DFT results

| Compound | Space group | Case | experimental value | Functional | Volume [Å³ per atom] |
|---|---|---|---|---|---|
| WO3 | Fd-3m | - | WO3 (P21/c): volume 13.24 Å³/atom (diffraction) | r2SCAN+U | 16.8 |
| orthorhombic TaSnAlO$_{6}$ | Pnc2 | - | - | r2SCAN+rVV10 | 10.6 |
| orthorhombic TiHfSe$_{3}$ | Pbcn | - | - | r2SCAN+rVV10 | 22.0 |
| orthorhombic Pt$_{3}$Ru$_{2}$V$_{5}$ | Cmmm | - | - | r2SCAN | 13.9 |
| CoRh2 | R-3m | - | - | r2SCAN | 12.9 |
| tetragonal AgScC | P4/mmm | - | - | r2SCAN | 14.6 |
| hexagonal TaGa$_{2}$Se$_{5}$ | P6$_{3}$/mmc | - | - | r2SCAN+rVV10 | 22.2 |
| Nb3Al | P42/n | - | - | r2SCAN | 17.9 |
| monoclinic In$_{3}$CuTe$_{5}$ | P2$_{1}$ | - | - | r2SCAN+rVV10 | 33.0 |
| hexagonal HfBaSe$_{3}$ | P6$_{3}$cm | - | - | r2SCANh | 29.0 |
| Cu3SiO5 | Cmc21 | - | - | r2SCAN | 12.0 |
| monoclinic Pb$_{6}$S$_{5}$ | C2/m | - | - | r2SCAN+rVV10 | 27.2 |
| tetragonal SnGeN$_{2}$ | I$\bar{4}$2d | - | - | r2SCAN+rVV10 | 14.2 |
| monoclinic Al$_{2}$CuSiTe$_{6}$ | P2/m | no spin | - | r2SCAN+rVV10 | 30.3 |
| tetragonal MoZn$_{3}$N$_{4}$ | I$\bar{4}$2m | - | MoZn3N4 (Pmn21): volume 12.33 Å³/atom (295 K, diffraction) | r2SCAN | 12.1 |
| monoclinic InCoCuO$_{4}$ | P2$_{1}$/c | - | - | r2SCAN+U | 11.5 |
| monoclinic RuO$_{3}$ | P2$_{1}$/c | - | - | r2SCAN+rVV10 | 11.1 |
| orthorhombic GaAu$_{2}$Si$_{2}$ | Pmm2 | - | - | r2SCAN | 19.6 |
| Ba6Si | P-1 | - | - | r2SCAN | 55.2 |
| rhombohedral Mo$_{4}$AlN$_{5}$ | R3m | - | - | r2SCAN | 9.7 |
| monoclinic Cd$_{3}$Mg$_{2}$S$_{5}$ | C2 | - | - | r2SCAN+rVV10 | 23.9 |
| monoclinic Pd$_{2}$Mn$_{4}$Nb$_{7}$ | C2/m | - | - | r2SCAN | 16.2 |
| monoclinic MnZn$_{3}$PrN$_{4}$ | Pm | - | - | r2SCAN | 12.4 |
| hexagonal IrOsB$_{2}$ | P$\bar{6}$m2 | - | - | r2SCAN | 10.5 |
| monoclinic MoF$_{4}$ | C2/c | - | - | r2SCAN+U+rVV10 | 13.1 |
| trigonal SbSe | P$\bar{3}$m1 | - | - | r2SCAN+D4 | 28.3 |
| monoclinic FeCoSe$_{3}$ | C2/m | - | - | r2SCAN+rVV10 | 17.6 |
| rhombohedral SnNi$_{2}$Cd$_{3}$O$_{7}$ | R$\bar{3}$m | - | - | r2SCAN+U | 16.4 |
| trigonal In$_{2}$ZnP$_{2}$Te | P$\bar{3}$m1 | - | - | r2SCAN+rVV10 | 26.4 |
| CuGa3O6 | Pna21 | - | - | r2SCAN | 10.1 |
| hexagonal VRbF$_{3}$ | P6$_{3}$/mmc | - | VRbF3 (Pm-3m): volume 14.63 Å³/atom (diffraction) | r2SCAN | 16.2 |
| tetragonal Bi$_{4}$Ag$_{2}$PdLa$_{2}$ | P4/nmm | - | - | r2SCAN+rVV10 | 26.4 |